Calculated properties

Formula & Space group & Case & Functional & Remark & Result & experimental value \\
\hline
SnZnSe2 & I4/mcm & - & PET-OMAD-S (machine-learned potential) & doubtful & shear modulus (Hill average) 8.43 GPa; Young's modulus (Hill average) 24.23 GPa; elastic constant C11 79.70 GPa; elastic constant C12 78.23 GPa; elastic constant C13 36.59 GPa; elastic constant C33 114.6 GPa & - \\
monoclinic Re2S5Se3Ta2 & Pm & - & PBE+D3(BJ) & - & hole mass (harmonic mean over directions) 0.999 m_e & - \\
monoclinic MoNbW2 & Pm & at 2 GPa & PBE & - & density of states within about 0.2 eV of the Fermi level 0.427 states/eV per atom; mean Fermi velocity 7.481 10⁵ m/s & - \\
orthorhombic Ba4Bi2NP & Amm2 & - & PBEsol & doubtful & density of states within about 0.2 eV of the Fermi level 0.427 states/eV per atom & - \\
trigonal MgPb2Se3 & P-3m1 & - & PET-MAD-S 1.6 (machine-learned potential) & - & volume 26 Å³ per atom & - \\
monoclinic As2BaGa2 & P2_1/c & at 3 GPa & PBEsol & - & lattice constant a 7.274 Å; lattice constant b 9.555 Å; lattice constant c 7.550 Å; density 5.977 g/cm³; mean distance to the nearest neighbour 2.629 Å; shortest distance from As to its first shell of neighbours 2.486 Å & As2BaGa2 (P21/c): a = 7.495 Å (single crystal, single-crystal X-ray diffraction, on the paper's own axes); As2BaGa2 (phase not stated) at ambient pressure: density 5.53 g/cm³ (200 K, calculated from X-ray cell) \\
trigonal BiCuNiSn & P3m1 & - & PBE & - & volume 20 Å³ per atom & - \\
Ge2SiN4 & I-42d & +3% uniaxial strain along [100] & MACE-MPA-0+D3(BJ) (machine-learned potential) & - & energy relative to the unstrained cell 5.673 meV/atom; uniaxial stress, positive in tension 5.628 GPa & - \\